Computed values

## Cd3ZnS2Te2 (R3m)
DFT (r2SCAN) results
calculated VBM–CBM gap: 0.5 eV

## YZn2 (P6/mmm)
DFT-LDA results
heat of formation: -0.4 eV per atom
observed: YZn2 (Imma): formation enthalpy = -143.8 kJ/mol (powder, 298 K, zinc vapour pressure by dew point)

## Cu3As (Pm-3m)
TPSSh results
V/N: 24 A^3/atom
observed: Cu3As (P-3c1): volume = 13.48 Å³/atom (diffraction)

## PtV (P4/mmm)
r2SCAN+SOC results
remark: doubtful: the average over energy may be far from the value at the Fermi level itself, and can even change the other way
density of electronic states g(E) within roughly 0.2 eV on either side of the Fermi level: 0.626 states/eV per atom